## BiIn (space group #129)
DFT-LDA results
volume: 29.1 Å³/atom
observed: volume = 29.88 Å³/atom (diffraction)

## Al3Ga2In2P7 (space group #119), -2% uniaxial strain along [001]
DFT-LDA results
hole eff. mass (directional harmonic avg.): 0.379 m0

## Pd6ScNaO8 (space group #200)
DFT (PBEsol) results
ΔE_f: -1.16 eV per atom

## TaAlO4 (space group #115)
HSE06 hybrid DFT results
calculated E_gap: 4.63 eV

## Zr6CP5 (space group #12)
SevenNet-l3i5 (machine-learned potential) results
remark: without LO-TO splitting
ω_max(Γ): 514 cm^-1

## Ag3KSe2 (space group #12), +3% biaxial strain in the (010) plane
r2SCAN meta-GGA results
longest Ag bond length in the first coordination shell: 3.190 angstrom
lattice strain Δd/d_0 of the (010) planes: -2.004 %

## ordered K0.5Li0.5BiO3 (space group #160)
DFT-LDA results
remark: doubtful: it includes the strain energy of another functional's geometry
ΔE_f: -1.19 eV per atom

## Ga3PAs2 (space group #156), at 2 GPa
DFT-LDA results
hole eff. mass (directional harmonic avg.): 0.114 m0